Computed values

Task: estimate the HSE06@PBE result for SnP₂S₆ in R3.
Answer: theoretical min. direct gap 2.246 eV

Q: What does PBEsol give for silver cobalt oxide in R-3m?
A: The volume is 11 Å³ per atom.

Q: What does r2SCAN give for Sn₄GeCSi₁₀ in Cm?
A: The DOS within ~0.4 eV of EF is 0.168 states/eV per atom.

Task: estimate the r2SCAN result for a neutral Li interstitial in SnSi4C5 in R3m (30-atom cell) (remark: doubtful: the moment doesn't fit the electron count, so bands are partly filled on this k-mesh).
Answer: theoretical largest gap near EF 0.747 eV and theoretical E_LUMO − E_HOMO 0.000 eV

Q: What does RPBE give for cubic perovskite rubidium calcium chloride (remark: doubtful)?
A: The harmonic mean of the directional hole effective masses is 1.652 m₀.

Task: estimate the RPBE result for the (010) facet of NbTiSi₄ in Amm2 (3.5-Å-thick slab) (remark: doubtful: it includes the strain energy of another functional's geometry).
Answer: surface formation energy 1.8 J/m2

Task: estimate the PBEsol result for a neutral Zn-on-Mg antisite (ZnMg) in ZnMgSi₂N₄ in Pc (32 atoms/cell).
Answer: mean outward relaxation of the nearest neighbours around the defect -0.027 angstrom and largest atomic shift in the host crystal 0.044 angstrom

Task: estimate the optB88-vdW result for the (010) facet of PtTiSi in Pnma (7.6-Å-thick slab).
Answer: work function Φ 4.6 eV

Q: What does LDA give for a sheet of SnZrS₄ in C2/m (2L) (remark: doubtful: the gap is so narrow that the bands may be crossed or inverted)?
A: The theoretical Eg is 0.1 eV.

Task: estimate the PBE+D3(BJ) result for a sheet of AlCl3 in C2/m (5 layers).
Answer: electron affinity 2.6 eV

Task: estimate the r2SCAN result for a Cd substitutional on Al (CdAl) in CuAu-I GaAlAs₂ (1 in every 8 substituted).
Answer: substitution energy 1.7 eV

Task: estimate the PBE result for a C substitutional on N (CN) in calcium diazenide in I4/mmm (25% C-doped).
Answer: DOS within ~0.4 eV of EF 0.369 states/eV per atom

Task: estimate the LDA result for the (11-20) surface of AgCuBr2 in P3m1 (4.2 Å film).
Answer: ionisation energy 5.0 eV

Task: estimate the PBEsol result for the (110) surface of HfPdAl in F-43m (10.9 Å film).
Answer: work function Φ 4.1 eV

Task: estimate the HSE06 result for a sheet of antimony(III) telluride in R-3m (2L).
Answer: electron affinity 4.2 eV

Q: What does HSEsol give for the (100) facet of Ga₂InAs₃ in Imm2 (8.2-Å-thick slab)?
A: The theoretical Eg is 1.6 eV.

Task: estimate the PBEsol result for the (11-20) facet of Zr₂Hf₂C₃N in R-3m (8.2-Å-thick slab).
Answer: work function Φ 3.5 eV

Task: estimate the PBEsol result for a (0001) film of CuAg₂ (approximately 13 Å thick, {111} in cubic notation, with magnesium replacing the outermost silver).
Answer: theoretical Eg 0.0 eV

Task: estimate the r2SCAN result for the (010) facet of InCa₂ in Pnma (5.3-Å-thick slab) (remark: doubtful: it includes the strain energy of another functional's geometry).
Answer: surface formation energy 0.6 J/m2

Measurements on In0.5Al0.5P (zincblende random alloy, F-43m) find a smallest direct gap of 2.6 eV (film, low-temperature optical absorption).
Q: What does HSE06@PBE give for the (11-20) facet of CuPt-ordered AlInP₂ (4.0-Å-thick slab)?
A: The theoretical min. direct gap is 2.905 eV.

Task: estimate the PBEsol result for the (110) facet of TlAs in F-43m (13.5-Å-thick slab).
Answer: DOS within ~0.2 eV of EF 0.048 states/eV per atom

Task: estimate the rVV10 result for MoW₂Nb₂S₁₀ in Cm.
Answer: E_f -1.0 eV/atom

Task: estimate the PBEsol result for the (11-20) facet of Ge₃SSeTe in P3m1 (4.0-Å-thick slab).
Answer: electron affinity 3.9 eV

Experimentally, Ga0.8In0.2As (alloy, F-43m) has a band gap of 1.13 eV (film, 300 K, direct; epitaxial single crystal on (100) GaAs, n = 1e17-1e18 cm-3, electroreflectance).
Task: estimate the PBE result for the (100) facet of Ga₄InAs₅ in Imm2 (8.3-Å-thick slab).
Answer: theoretical min. direct gap 1.064 eV